Calculated properties

We ran M06-2X on C6H8Br2N2Ni (P2/c) (lattice fixed to that of C6H8Cl2N2Ni) and found that its calculated smallest direct gap is 7.150 eV.
We ran hybrid DFT (HSE06) on naquite (FeSi) (under biaxial strain of -4.5% in the (110) plane, other dimensions fixed) and found that its calculated smallest direct gap is 1.460 eV, its median energy of the optical transitions is 4.944 eV, its energy relative to the unstrained cell is 99.33 meV/atom and its mean in-plane stress, positive in tension is -37.33 GPa. When unstrained FeSi (cubic FeSi (B20), P213) is measured, the smallest direct gap is 0.07 eV (single crystal, 7 K, spectroscopic ellipsometry).
We ran LDA (VWN) on Na2InBiBr6 (R3) and found that its calculated smallest direct gap is 2.336 eV.
We ran HSE06+D3(BJ) on TiW2S8 (P-3m1) (lattice fixed to that of HfW2S8) and found that its calculated smallest direct gap is 0.835 eV.
When Ba2Zn2AsSbF2 (P4mm) is calculated with MGGAC, the calculated smallest direct gap is 0.548 eV.
We ran hybrid DFT (HSE06) on HgZn3Se3Te (R3m) and found that its calculated smallest direct gap is 1.109 eV.
When InGa7Te3Se5 (P3m1) (-1.5% (0001) biaxial strain) is calculated with r2SCAN50, the calculated smallest direct gap is 3.300 eV.
We ran hybrid DFT (HSE06) on MgPbZn2Se2S2 (Cm) and found that its calculated smallest direct gap is 2.715 eV and its hole mass (harmonic mean over directions) is 0.652 m_e.